DFT results

Crystal; Space group; System; Theory; Remark; Bulk modulus B [GPa]; observed
Ba3 Ca1 Se2 Te2; Ima2, #46; -; PET-MAD-S 1.6 (machine-learned potential); -; 37; -
Ca1 Zn1; Pnma, #62; -; DFT (r2SCAN); -; 34; -
W; Im-3m, #229; -; PET-OMat-S (machine-learned potential); -; 293; bulk modulus 312 GPa
Ge1 Ir1 Nb1; P-42m, #111; -; DFT (PBEsol); -; 190; -
Al4 Cu5 Pt1; P3m1, #156; -; SevenNet-l3i5 (machine-learned potential); -; 126; -
Au7 Ni1; I4/mmm, #139; -; PET-OMat-S (machine-learned potential); -; 141; -
BeHg5S4Te2; P3m1; -; PET-MAD-S 1.6 (machine-learned potential); -; 51; -
Au5Sn; P2/m; -; DFT (r2SCAN); -; 127; -
Se1 Te3 Ti1; Ama2, #40; at the lattice parameters of HfTe3Se; DFT (PBEsol); -; 22; -
CrIr7; Fm-3m; -; DFT (r2SCAN); doubtful; 345; -
Co1 Cu4 Pd1; Pmmm, #47; -; EAM (force field); -; 131; -
La3 O1; P6322, #182; -; DFT (r2SCAN); -; 47; -
Ni8FeCo; Cmmm; -; MACE-MPA-0 (machine-learned potential); -; 205; -
Cd2 Cu2 Pd1; R-3m, #166; -; PET-OMat-S (machine-learned potential); -; 100; -
Ag2ZrCl6; R-3; -; r²SCAN+D3(BJ); -; 23; -
Cd2 Pb3 V1 Zn1; C2/m, #12; -; SevenNet-l3i5 (machine-learned potential); not the ground state; 37; -
Hf1 Na2 O6 Ta1; P4/mmm, #123; -; MACE-MPA-0 (machine-learned potential); -; 157; -
Au1 Cd1 Ti4; Pmmn, #59; -; DFT (r2SCAN); doubtful: it relaxed to a cell whose proportions differ from the given one's by over 8%; 126; -
Au1 Ce4 In2 Pt3; Amm2, #38; -; PET-OMat-S (machine-learned potential); -; 87; -
Ag1 Au1 Cs2 Se2; P-6m2, #187; -; LDA+SOC; -; 40; -
Cr2 Pt1 Rh5; I4/mmm, #139; -; PET-OMat-S (machine-learned potential); -; 216; -
Cd7 Hg1 Se1 Te7; R3m, #160; -; SevenNet-0 (machine-learned potential); -; 35; -
Br6 Mg1 Ti1; R-3, #148; -; SevenNet-l3i5 (machine-learned potential); -; 20; -
YPd5S; P4/mmm; -; MACE-MPA-0 (machine-learned potential); -; 117; -
Au1 Cu1 Rb2 Se2; C2/m, #12; -; PET-OMAD-S+D3(BJ) (machine-learned potential); -; 21; -
Br1 Ni1 O3 Sr2; P4/nmm, #129; at the lattice parameters of Sr2NiO3Cl; PET-OMat-S (machine-learned potential); -; 73; -
Cu2 Mg4 Pd1; R-3m, #166; -; hybrid DFT (HSE06); -; 60; -
Hf3Au3Zn3Al2Ga; P-1; -; PET-OMat-S (machine-learned potential); -; 110; -
CaC2-II; C2/c; -; DFT (r2SCAN); -; 56; CaC2 (CaC2-I, tetragonal, I4/mmm): bulk modulus 62 GPa (powder, in situ high-pressure XRD)
Ir3 Zn4; R-3m, #166; -; hybrid DFT (HSE06); -; 171; -
Co1 Fe4 Hf1; F-43m, #216; -; DFT (PBEsol); -; 184; -
F3 In1 Ta1; Pm-3m, #221; -; MACE-MPA-0 (machine-learned potential); -; 107; -